Simulation summary

compound & space group & system & method & result & observed \\
\hline
rock salt SnTe & - & - & r2SCAN+rVV10 & total magnetic moment per atom 0.00 Bohr magnetons per atom & - \\
YV6Sn6 & #191 & - & DFT-PBEsol & density 7.86 g/cc; formation energy with respect to competing phases -39 meV per atom; electronic DOS g(EF) 0.33 per eV per atom & - \\
Ca3AlSb3 & #62 & - & diffusion Monte Carlo on cohesion (with LDA's fixed nodes) & diffusion Monte Carlo cohesive energy 3.36 eV per atom & - \\
Sr5Ta4O15 & #164 & - & hybrid DFT (HSE06) & calculated band-gap energy 4.57 eV & band gap = 4.51 eV (powder, optical absorption) \\
cryolite-type Na3YCl6 & - & - & DFT (r2SCAN) & density 2.46 g/cc; formation energy with respect to competing phases 8 meV per atom; crystal binding energy relative to isolated atoms 3.83 eV per atom & - \\
RbSc2F7 & #65 & - & DFT (r2SCAN) & calculated band-gap energy 6.48 eV & - \\
FeCoAl2 & #123 & (101) facet & DFT (r2SCAN) & work function Φ 4.46 eV & - \\
KBa4B3N6 & #229 & - & hybrid DFT (HSE06) & calculated band-gap energy 3.08 eV & - \\
Tl2S3 & #9 & - & derived from DFT (r2SCAN) & r²SCAN bandgap before the G₀W₀ correction 1.30 eV & - \\
Mn2Fe5Al & #123 & double counting: fixed, bands: pbesol, kelvin: 600 & PBEsol+DMFT at 600 K with a fixed double counting & relative DMFT spectral weight of the magnetic ions at the poorer gap edge (taken as 0 for no gap or a gap set by a wide band) 0.00 %; DMFT lasting moment m averaged over the Mn sites 2.28 μ_B & - \\
Sr2La2O5 & Cmce & (201) surface & DFT (r2SCAN) & γ_surf 1.02 J/m2 & - \\
BaAs2P & #5 & - & r2SCAN+rVV10 & density 4.93 g/cc; formation energy with respect to competing phases 30 meV per atom; crystal binding energy relative to isolated atoms 3.76 eV per atom & - \\
L12-ordered Mn3Ir & - & - & DFT (r2SCAN) & total magnetic moment per atom 0.93 Bohr magnetons per atom & - \\
SrMgF4 & #15 & - & DFT (r2SCAN) & volume 13.7 A^3/atom & SrMgF4 (P21): volume = 13.20 Å³/atom (150 K, diffraction) \\
Sr2CoGe2O7 & #15 & - & r2SCAN+U & total magnetic moment per atom 0.00 Bohr magnetons per atom & Sr2CoGe2O7 (P-421m): saturation moment per atom = 0.285 μB (in a saturating field, in the basal plane, 1.4 K, pulsed-field magnetization) \\
chalcopyrite CuInS2 & - & - & r2SCAN+rVV10 & shear elastic modulus 26 GPa; E-modulus 71 GPa & - \\